Simulation summary

pyrite-type rhodium diselenide in Pa3̄, cubic was studied in DFT (PBE), where its mean atomic volume equals 18.8 Å³ per atom. In the lab, it shows a volume of 17.84 Å³/atom (diffraction).